Formula; Symmetry; Case; Theory; Remark; Result; experiment
PdSeO4; C2/c, No. 15; -; r²SCAN; -; "mass density 4.48 g/cc; energy above the convex hull of competing phases 82 meV atom⁻¹; cohesive energy of the solid 3.53 eV per atom"; -
ZnSbO2Br; Cmcm, No. 63; -; r2SCAN+D4; -; formation energy per atom -1.3 eV per atom; -
Li2PtAs; F-43m, No. 216; -; r2SCAN+rVV10; -; "energy above the convex hull of competing phases 44 meV atom⁻¹; DOS(E_F) 0.32 per eV per atom"; -
AlSi34BC34N2; P3m1, No. 156; substitutional Sc impurity at the Si site (ScSi); the study of a defect (r2SCAN, against HSE06's band edges, with one trapped carrier's self-interaction removed); -; "defect formation enthalpy at mid-gap E_F under the growth conditions most favourable to the defect 2.59 eV; peak position of the acceptor luminescence band 2.03 eV; defect capture barrier E_b (classical) 2.94 eV"; -
LaSmThAl6; P-6m2, No. 187; -; r²SCAN; -; formation energy per atom -0.5 eV per atom; -
MgNi2Sn; Fm-3m; -; r²SCAN; -; V/N 14 Å³/atom; volume 14.17 Å³/atom (diffraction)
BaRh4Al2P2; I4/mmm, No. 139; (001) facet; r²SCAN; -; work function Φ 1.5 eV; -
NaBiTeO6; P312; (0001) surface; HSE06, with the vacuum from r2SCAN+rVV10; -; "HSE06 ionisation potential (IP) 7.83 eV; electron affinity χ of the lowest-energy surface calculated with HSE06 4.89 eV"; -
Th2SbN2; I4/mmm, No. 139; (001) facet; r²SCAN; -; work function Φ 5.2 eV; -
defect chalcopyrite ZnGa2Te4; -; -; r2SCAN+rVV10; -; V/N 30 Å³/atom; -
Sr2InN; Pm, No. 6; -; r2SCAN+rVV10; -; V/N 26 Å³/atom; -
Nb4VSn2Si; I4/mcm, No. 140; -; GGA-PBEsol; the magnetic order is undecided; magnetization M 0.0 μB per atom; -
SrBi2O6; P-31m; -; an optimally tuned hybrid (PBE-based, with a spin-orbit correction); -; calculated E_g,dir − E_g,fund (OT hybrid functional) 0.15 eV; -
SrCu2SiSe4; Ama2; interstitial H; r2SCAN+rVV10, against HSE06's band edges; -; "donor ionization energy ΔE_D from the conduction band edge 2.03 eV; acceptor transition level relative to the valence band maximum 0.35 eV; ionisation energy of the defect's deepest level with respect to the closer band edge 0.35 eV"; -
La2Pt2InPbGe2; Immm, No. 71; -; r²SCAN; -; formation energy per atom -0.9 eV per atom; -
Sm2SeF4; R-3m, No. 166; -; r²SCAN; 4f moments left out; magnetization M 0.0 μB per atom; -
BaNi12Be6; R-3m, No. 166; (10-10) facet, no spin; r²SCAN; -; surface energy σ 2.0 J m-2; -
Si: the Si(001) surface with 1 F, 1 Ge and 1 H added, and 1 Si removed, structure a2f45d; -; -; r²SCAN; -; net change in energy since the start -4.48 eV; -
SrAlSiH; P3m1; (11-20) surface; r2SCAN+rVV10; -; ionization potential (IP) 4.2 eV; -
B2 HfRu; Pm-3m, No. 221; (110) facet; GGA-PBE; -; work function Φ 4.3 eV; -
Pt3In3Ga4; Im-3m; (110) surface; r2SCAN+rVV10; -; surface energy σ 1.2 J m-2; -
CsAgBeS2; Cmme, No. 67; -; PET-MAD corrected by r2SCAN, by classical dynamics; an upper limit; "base-10 logarithm of the tracer self-diffusion coefficient of silver at 600 K with no defects introduced (value or upper bound) -7.94 log₁₀ of cm²/s; base-10 logarithm of the silver ion conductivity (or its upper limit) in the pristine crystal at 600 K from molecular dynamics using a DFT-corrected interatomic potential -2.59 S/cm"; -
CaLaI5; P2/m, No. 10; -; r2SCAN+rVV10; -; magnetization M 0.0 μB per atom; -
GaAs, doped with 10^16.7 cm⁻³ Mg, grown at 900 °C with anion share 0.6; -; -; r2SCAN; -; "log10 of the p-type carrier density in 1/cm³ 16.69; acceptor ionization energy 0.0208 eV; log10 of the compensating charge density in cm⁻³ 13.37; supersaturation of the dopant -1.06 eV"; -